At the r²SCAN+rVV10 level, orthorhombic sodium tetraiodoindate (NaInI₄) [P2₁2₁2₁, #19] shows a net magnetization of 0.00 μ_B/atom.

According to r²SCAN+U, monoclinic Cs₂SrFeI₅F [Cm, #8] has a net magnetization of 0.00 μ_B/atom.

According to r2SCAN meta-GGA, cubic ScFe₃C [Pm3̄m, #221] has a mass density of 6.21 g/cm^3, a decomposition energy ΔE_d (compound minus competing phases) of 243 meV per atom, a cohesive energy of 5.13 eV atom⁻¹ and a N(E_F) of 0.68 per eV per atom.

According to r2SCAN meta-GGA, the (112̄0) facet of hexagonal Ba₂MgIrO₆ [P6₃mc, #186] has a surface energy of 0.97 J m⁻².

At the HSEsol level, chalcopyrite zinc germanium arsenide [I4̄2d, #122] shows a computed smallest valence-to-conduction band separation at the same k-point of 1.10 eV, a computed SOC-corrected band gap of 1.01 eV, a mass density of 5.41 g/cm^3 and a decomposition energy ΔE_d (compound minus competing phases) of -59 meV per atom. Measurements on it find a band gap of 1.15 eV, a band gap of 1.15 eV and a density of 5.32 g/cm³ (chalcopyrite).

According to HSE06 hybrid DFT, Li6Mn2ON2S [Pc] has a computed smallest valence-to-conduction band separation at the same k-point of 2.01 eV.

According to r2SCAN meta-GGA, orthorhombic Cu₂RuO₄ [Imma, #74] has a net magnetization of 0.29 μ_B/atom.

At the r²SCAN+U level, HgNiTi2O6 [R-3] (remark: the magnetic order is undecided) shows a net magnetization of 0.20 μ_B/atom.

According to r2SCAN meta-GGA, cubic TiTa₂Mn [F4̄3m, #216] has an E_form of 0.06 eV atom⁻¹.

According to r2SCAN meta-GGA, tetragonal Nd₂Cu₄PdO₈ [P4/mmm, #123] has a mass density of 6.23 g/cm^3 and a decomposition energy ΔE_d (compound minus competing phases) of 263 meV per atom.

At the r2SCAN meta-GGA level, the (211) surface of Ta2ReOs3Al2 [Pn-3m] shows a surface energy of 3.36 J m⁻².

According to r2SCAN meta-GGA, monoclinic Cu₂O(SeO₄) [C2/c, #15] has a modulus of elasticity in shear of 35 GPa and a Young's modulus of elasticity of 95 GPa.

According to r2SCAN meta-GGA, hexagonal V₅Mn₂Zn₃ [P6/mmm, #191] has an average volume per atom of 14.2 A^3/atom.

According to r2SCAN meta-GGA, Nb3Pd4C3 [I4/mmm] has a mass density of 9.11 g/cm^3, a decomposition energy ΔE_d (compound minus competing phases) of 213 meV per atom, a cohesive energy of 6.10 eV atom⁻¹ and a N(E_F) of 0.42 per eV per atom.

At the r²SCAN+rVV10 level, La2ZnRhSe6 [P-1] shows an average volume per atom of 22.8 A^3/atom.

According to r2SCAN meta-GGA, orthorhombic Ta₄Si [Cmcm, #63] has an E_form of -0.27 eV atom⁻¹.